Calculated properties

At the MACE-MPA-0 (machine-learned potential) level, LaTi2PdAu (I4mm) shows a volume of 21.7 Å³/atom.
At the GGA-PBEsol level, ScHOSe (P2<sub>1</sub>/m) shows a volume of 13.9 Å³/atom.
At the r²SCAN level, Ni<sub>4</sub>SeO<sub>3</sub> (I-42m) shows a volume of 11.7 Å³/atom.
At the r²SCAN level, CaPtAl (P4/nmm) shows a volume of 21.0 Å³/atom. As measured, CaPtAl (Pnma) has a volume of 19.82 Å³/atom (293 K, diffraction).
At the r2SCAN+rVV10 level, Mn2Pb3Se2Te3 (R3m) (remark: not the ground state) shows a volume of 28.1 Å³/atom.
At the LDA level, HfIr<sub>2</sub>In (Fm-3m) shows a volume of 16.4 Å³/atom.
According to TM, Au<sub>8</sub>SF<sub>6</sub> (R-3) has a volume of 15.9 Å³/atom.
According to LDA, VS<sub>2</sub> (R3m) (remark: doubtful) has a volume of 15.6 Å³/atom.